AM05 run on rhombohedral LaPdAg₂ (R3m) finished: volume = 21.6 Å³ per atom
HSEsol+SOC run on Cr2MoVN4 (P3m1), +1.6% biaxial strain in the (0001) plane finished: volume = 8.5 Å³ per atom
r2SCAN meta-GGA run on trigonal ordered Fr₃TeSe₀.₅S₀.₅ (P3) finished: volume = 50.5 Å³ per atom
mBEEF run on tetragonal MoMgZn₂ (P4/mmm) finished: volume = 15.5 Å³ per atom
r2SCAN+SOC run on C15 TaCr₂, (111) in-plane biaxial strain of +2.25% finished: volume = 13.9 Å³ per atom [experiment: unstrained TaCr2 (P63/mmc): volume 14.11 Å³/atom (diffraction)]
HSEsol run on Ta3Zn (Pm-3n) finished: volume = 16.7 Å³ per atom
PET-MAD-S 1.6 (machine-learned potential) run on rhombohedral BaNiBr₆ (R3̄m) finished: volume = 28.9 Å³ per atom
HSE06 hybrid DFT run on rhombohedral Sr₂BiBr (R3̄m) finished: volume = 38.3 Å³ per atom
PET-OMAD-S (machine-learned potential) run on InGeTe2 (R-3m) finished: volume = 27.3 Å³ per atom
r2SCAN meta-GGA run on Ba4AsSe2Br (P2/m) finished: volume = 37.5 Å³ per atom
r2SCAN+D3(BJ) run on tetragonal LuZrTi₂P₂ (I4mm), (001) in-plane biaxial strain of +1.5% finished: volume = 17.1 Å³ per atom
MS-B86bl run on rhombohedral ThOsH₆ (R3̄m), (101̄0) in-plane biaxial strain of +3% finished: volume = 8.9 Å³ per atom
vdW-DF-cx run on orthorhombic Zn₂Al (Cmmm) finished: volume = 15.2 Å³ per atom
PET-MAD-S 1.6+D3(BJ) (machine-learned potential) run on trigonal InGa₄BSb₆ (P3m1) finished: volume = 27.5 Å³ per atom
DFT (PBEsol) run on ZrSe2 (I-42d) finished: volume = 31.3 Å³ per atom
HSE06 hybrid DFT run on monoclinic CsTlPdS₂ (Cm) finished: volume = 28.4 Å³ per atom